First-principles data

When a neutral Cr-on-Au antisite in CrPd4Au4 (I4/mmm) (27-atom cell, from the pure elements) is calculated with r²SCAN (remark: not the ground state; doubtful: it includes the strain energy of another functional's geometry), the energy of formation is 0.01 eV.
We ran GGA-PBEsol on the (1 0 1) facet of intermetallic CoAg$_2$Cu$_2$ (I4/mmm) (d$_{slab}$ = 8.1 Å) and found that its D(E) averaged from about 0.2 eV below to about 0.2 eV above E$_F$ is 0.752 states/eV per atom, its DOS spin polarization near E$_F$ is -53.62 % and its maximum spin magnetic moment on a single atom is 1.607 μ_B.
We ran r²SCAN on the (110) surface of Co3CuAl4 (P4/mmm) (6.0 Å film) and found that its average distance from each atom to its closest neighbor is 2.431 Å, its slab thickness between the outermost nuclei is 4.131 Å and its separation of the closest pair of atoms is 2.377 Å.
We ran HISS+SOC on IrAsTe (Pca2$_1$) and found that its theoretical minimum direct band gap is 2.092 eV.
We ran SevenNet-l3i5 (machine-learned potential) on the neutral Hg$_\text{Se}$ defect in Cd$_3$HgS$_3$Se (Amm2) (32 atoms per supercell, pure elements as reference) and found that its energy of formation is 2.22 eV.
We ran BEEF-vdW on a (110)-cut slab of iron germanide Fe$_2$Ge (~11 Å thick) and found that its D(E) averaged from about 0.2 eV below to about 0.2 eV above E$_F$ is 0.696 states/eV per atom, its DOS spin polarization near E$_F$ is -38.01 % and its maximum spin magnetic moment on a single atom is 2.405 μ_B.
When intermetallic Ir$_5$CuAl$_4$ (P4/mmm) is calculated with GGA-PBEsol, the D(E) averaged from about 0.2 eV below to about 0.2 eV above E$_F$ is 0.281 states/eV per atom, the Hill shear modulus is 129.3 GPa, the modulus of elasticity (Hill average) is 330.7 GPa, the c$_{11}$ is 402.1 GPa, the c$_{12}$ is 171.1 GPa and the c$_{13}$ is 177.8 GPa.
When a (110)-cut slab of intermetallic TiFe$_2$Rh (~8 Å thick) is calculated with LDA, the theoretical bandgap energy is 0.00 eV.
We ran r²SCAN on Mg6Se4TeS (Cm) and found that its K$_0$ is 49 GPa.
When CuInS2 (I-42d) is measured, the volume is 21.20 Å³/atom (diffraction). When chalcopyrite CuInS$_2$ is calculated with PET-OMat-S (machine-learned potential), the V/N is 21.7 Å³/atom.
We ran PBEsol+DMFT on the (1 1 0) facet of nickel silver silicide Ni$_2$AgSi (P4/mmm) (d$_{slab}$ = 3.9 Å) and found that its largest lasting magnetic moment of any d shell in the paramagnetic regime is 0.065 μ_B, its largest instantaneous d-shell magnetic moment is 0.960 μ_B and its quasiparticle mass enhancement is 1.257.
When Ag2AsSe3 (Imm2) is calculated with PET-MAD-S 1.6 (machine-learned potential), the K$_0$ is 43 GPa.
We ran GGA-PBEsol on the (1 1 1) facet of hafnium zirconium nitride Hf$_6$Zr$_2$N (Fm$\bar{3}$m) (d$_{slab}$ = 20.6 Å) and found that its surface energy is 1.90 J/m^2.
We ran GGA-PBEsol on the Se$_\text{Te}$ defect (site 2 of 6) in a sheet of Bi$_5$SbS$_3$Te$_6$ (sublattice concentration 1/12) (remark: doubtful) and found that its ionization potential (IP) is 5.18 eV.
When the (1 0 1) facet of intermetallic ScTi$_2$Fe$_3$ (P4/mmm) (d$_{slab}$ = 11.2 Å) is calculated with r²SCAN (remark: doubtful), the D(E) averaged from about 0.2 eV below to about 0.2 eV above E$_F$ is 0.708 states/eV per atom, the DOS spin polarization near E$_F$ is -38.01 % and the maximum spin magnetic moment on a single atom is 2.933 μ_B.
We ran LDA on the neutral Ga$_\text{i}$ defect in platinum gallium oxide Pt$_3$GaO$_8$ (R$\bar{3}$m) (24 atoms per supercell, pure elements as reference) (remark: doubtful: it includes the strain energy of another functional's geometry) and found that its energy of formation is -2.70 eV.
When the neutral B$_\text{i}$ defect in intermetallic Zr$_2$Co$_2$Al (Immm) (periodic cell with 30 atoms) is calculated with BEEF-vdW, the D(E) averaged from about 0.4 eV below to about 0.4 eV above E$_F$ is 0.857 states/eV per atom.
We ran r²SCAN on the neutral Va$_\text{Si}$ defect in V$_2$CSi (P6$_3$/mmc) (periodic cell with 32 atoms) and found that its mean outward relaxation of the nearest neighbours around the defect is 0.017 Å and its largest host-atom relaxation distance is 0.078 Å.
We ran r2SCAN+D3(BJ) on the P$_\text{S}$ defect (site 4 of 6) in ZrSn$_3$S$_6$Se$_2$ (P3m1) (sublattice concentration 1/18) and found that its substitution energy E$_{sub}$ is 2.30 eV.
We ran LDA on Mo$_4$Ge$_3$Si$_5$ (P4mm) and found that its D(E) averaged from about 0.4 eV below to about 0.4 eV above E$_F$ is 0.172 states/eV per atom.
We ran HISS on the (110) surface of Ac2Cu2O5 (C2/m) (7.8 Å film) and found that its theoretical bandgap energy is 2.32 eV.
We ran HSE on the neutral Pd$_\text{Ag}$ defect (8-fold site) in palladium silver oxide PdAgO$_3$ (Cmmm) (periodic cell with 30 atoms) and found that its D(E) averaged from about 0.4 eV below to about 0.4 eV above E$_F$ is 0.240 states/eV per atom.
When the Se$_\text{S}$ defect (site 3 of 3) in magnesium lanthanum aluminum sulfide MgLa$_3$AlS$_7$ (P6$_3$) (sublattice concentration 1/14) is calculated with PBEsol+D3(BJ), the theoretical maximum gap around the Fermi energy is 2.348 eV and the theoretical HOMO-LUMO energy gap ΔE$_{HL}$ is 2.348 eV.
We ran BEEF-vdW on a sheet of ZrTiS4 (P2/m) (1 layer) and found that its hole conductivity effective mass (directional harmonic mean) is 0.222 m₀.